Q: What does DFT (PBEsol) give for Pd₂Nb (space group Cmcm, no. 63)?
A: The electron-phonon resistivity at 300 K is 30.4 micro-ohm cm.

Task: estimate the HSE06 hybrid DFT result for AlGa₂AsSb₂ (space group P3m1, no. 156) (+2.25% [0001] uniaxial strain).
Answer: ΔE vs. the undeformed cell 4.692 meV atom⁻¹ and applied uniaxial stress (σ > 0 for tension) 2.453 GPa

Task: estimate the HISS result for GaInTi₆N₂ (space group Fm3̄m, no. 225).
Answer: volume 13.8 Å^3/atom

Task: estimate the SCAN+rVV10 result for Ga₂Ni₂YC (space group P4/mmm, no. 123) (remark: doubtful: it includes the strain energy of another functional's geometry).
Answer: formation enthalpy -0.38 eV/atom

Task: estimate the r2SCAN meta-GGA result for VIr3 (space group Pm-3m) (at 3 GPa).
Answer: cell length a 3.799 Å, ρ_calc 19.01 g cm⁻³, ⟨dNN⟩ 2.686 Å, minimum distance from Ir to its nearest neighbors 2.686 Å, maximum distance from Ir to its first-shell neighbors 2.686 Å and relative volume change -0.843 %
When VIr3 (Pm-3m) at ambient pressure is measured, a = 3.81 Å (diffraction).

Task: estimate the DFT (PBEsol) result for NbY₂KO₆ (space group C2/m, no. 12) (remark: without LO-TO splitting).
Answer: ω_max(Γ) 789 cm⁻¹

Q: What does DFT (PBEsol) give for Sn₂Ge₃Se₂Te₂S (space group Cm, no. 8)?
A: The largest normal-mode wavenumber at the simulation cell's Brillouin-zone center is 194.7 cm⁻¹.

Task: estimate the HSE06 hybrid DFT result for Ir₂Zr₂Ca (space group I4/mmm, no. 139) (under biaxial strain of +3% in the (001) plane, other dimensions fixed) (remark: without LO-TO splitting).
Answer: ω_max(Γ) 224 cm⁻¹